Compound; Space group; lab value; Theory; Remark; Calculated Eg [eV]
ScHfRh2; P4/mmm, #123; -; r2SCAN meta-GGA; -; 0.00
Hf8RhCu3; P4/mmm; -; r2SCAN meta-GGA; -; 0.00
C20H16FeN6O10; P-1, #2; -; HSE06 hybrid DFT; -; 2.18
PdSnAs2; C2/m; -; HSE06 hybrid DFT; -; 0.00
BaPtP; P2_1/c, #14; BaPtP (P213): band gap = 0 eV (a metal, no gap); r2SCAN+rVV10; -; 0.00
C4H4N6; Fdd2; -; HSE06 hybrid DFT; -; 5.63
Ba3ZrNb4O15; P4bm, #100; -; HSE06 hybrid DFT; -; 3.71
Ba2MgIn2As4; C2/m, #12; -; HSE06 hybrid DFT; -; 0.62
Hf2ZrNi4P4; Pm; -; HSE06 hybrid DFT; -; 0.00
C18H30Cl2O2P2PtS2; P-1, #2; -; HSE06 hybrid DFT; -; 3.82
Ba2YbTaO6; I4/m; -; HSE06 hybrid DFT; -; 4.92
Cs2ZnGeCl6; Fm-3m, #225; -; HSE06 hybrid DFT; -; 2.74
Rb2ZnGe; Cmcm; -; HSE06 hybrid DFT; -; 0.76
Au4InSn2Sb; I4/mmm, #139; -; HSE06 hybrid DFT; -; 0.00
Cu2NpRuO8; Cmmm, #65; -; r2SCAN+U; -; 0.40
SrS3O10; P2_1/c, #14; -; HSE06 hybrid DFT; -; 7.22
α-terbium metaborate; -; -; HSE06 hybrid DFT; 4f levels left out; 7.55
LaCeMn2Sb2O2; P4mm, #99; -; HSE06 hybrid DFT; -; 1.15
Rb2K2BeP2; R-3m; -; r2SCAN+rVV10; -; 1.31
SrSnOSe; Pnma, #62; -; HSE06 hybrid DFT; -; 2.04
SrBi2Se4; R-3m, #166; -; r2SCAN+rVV10; -; 0.95
LaPdCd2; Cmcm, #63; -; r2SCAN meta-GGA; -; 0.00
Fr3NbTeS3; R3m, #160; -; HSE06 hybrid DFT; -; 2.95
V5CrGe2; P-4m2; -; r2SCAN meta-GGA; -; 0.00